Simulation summary

## rhombohedral Be2Cd2HgTe5 [No. 160], (11-20) surface, 8.6 Å film
DFT-LDA results
surface energy: 0.25 J/m²

## TiMnPd2Sb2 [R3m], neutral Sb vacancy (site 2 of 2), 24-atom cell
DFT-LDA results
mean outward shift of the defect site's first shell of neighbours: -0.016 Å
largest shift of a host atom: 0.065 Å

## Ti4NiPt3Si4 [P-43m]
TASK results
electron effective mass: 1.26 electron masses

## orthorhombic Be2Zn2Se3Te [No. 25]
SevenNet-l3i5 (machine-learned potential) results
elastic Debye temperature: 288.1 K

## ZnSiO3 [R32], neutral Si vacancy, 40-atom cell
PBE+D3(BJ) results
remark: doubtful
net spin moment of the cell: 1.911 μB

## CaAgAs [P-62m]
SevenNet-0 (machine-learned potential) results
formation energy: -0.78 eV per atom

## tetragonal RuPd2NiGe2 [No. 129], (100) surface, 7.3 Å film
GGA-PBEsol results
density of states within about 0.2 eV of the Fermi level: 0.721 states/eV per atom

## orthorhombic Sc4InN5 [No. 71], (010) surface, 4.5 Å film
r²SCAN results
electron affinity: 2.50 eV

## gamma-CuI [No. 216]
PET-MAD-S 1.6+D3(BJ) (machine-learned potential) results
volume: 26.6 Å³ per atom
experiment: volume = 27.74 Å³/atom (diffraction)

## In4Se3S [Pmn21], sheet, 2 layers
RPBE+D3 results
remark: doubtful
ionization energy: 5.58 eV

## monoclinic SnPtS2Se2 [No. 10], 2D slab, 2 layers
DFT-LDA results
ionization energy: 5.76 eV

## InSb3Se3TeS2, sheet
LAK results
remark: doubtful: it includes the strain energy of another functional's geometry
energy of mixing from InSb3Se3Te3 and InSb3Se3S3 as such sheets: 33.29 meV/atom

## Nb2Cr2CN [P21/m], (010) surface, 7.6 Å film
GGA-PBEsol results
remark: doubtful
surface energy: 3.37 J/m²

## monoclinic MnFe5 [No. 12], (100) surface, 13.6 Å film
SevenNet-0 (machine-learned potential) results
surface energy: 1.70 J/m²

## orthorhombic TiPdSi2 [No. 31], (100) surface, 5.9 Å film
PW91 results
density of states within about 0.2 eV of the Fermi level: 0.665 states/eV per atom

## orthorhombic LaTaO4, (010) surface, 7.5 Å film
GGA-PBE results
electron affinity: 3.06 eV